- Na4CdAs2 (sodium cadmium arsenide) (space group R-3m, No. 166), +1.2% biaxial strain in the (0001) plane: HSE06 volume 29.3 Å³ per atom
- Ca2AgSbS4 (space group Imma, No. 74), Imma order with 62% unlike pairs: MACE-MPA-0 (machine-learned potential) volume 22.5 Å³ per atom
- C10H2Cl2O2S2 (space group P21/c, No. 14), at 8 GPa: PET-OMat-S+D3(BJ) (machine-learned potential) volume 10.7 Å³ per atom; vs experiment: C10H2Cl2O2S2 (P21/c) at ambient pressure: volume 14.55 Å³/atom (100 K, diffraction)
- Ge5Si2 (space group R3m, No. 160), at 6 GPa: PBEsol volume 20.5 Å³ per atom
- ilmenite CdSnO3 (space group R-3), +2.4% uniaxial strain along [1-100]: r2SCAN volume 13.1 Å³ per atom
- intermetallic CoNi3 (space group P-6m2, No. 187), +1% biaxial strain in the (0001) plane: LDA volume 10.2 Å³ per atom
- Ni2V2O7 (nickel vanadium oxide) (space group C2/c, No. 15): r2SCAN (remark: not the ground state) volume 13.0 Å³ per atom; vs experiment: Ni2V2O7 (P21/c): volume 11.33 Å³/atom (diffraction)
- C3H3IO2 (space group Cmce, No. 64), at 1.5 GPa: HSE06+D3(BJ) volume 12.0 Å³ per atom; vs experiment: C3H3IO2 (Cmce) at ambient pressure: volume 13.97 Å³/atom (213 K, diffraction)
- Ag6SeO6 (space group R-3), +2% biaxial strain in the (11-20) plane: PET-OMat-S (machine-learned potential) volume 14.7 Å³ per atom
- AsSe (space group P21/c), +1% uniaxial strain along [010]: MACE-MPA-0+D3(BJ) (machine-learned potential) volume 27.2 Å³ per atom; vs experiment: unstrained AsSe (P21/c): volume 26.63 Å³/atom (diffraction)
- GaAlO3 (space group R3m): LDA volume 9.4 Å³ per atom
- La2P (space group I4/mmm), -2.25% biaxial strain in the (001) plane: SevenNet-0 (machine-learned potential) volume 26.9 Å³ per atom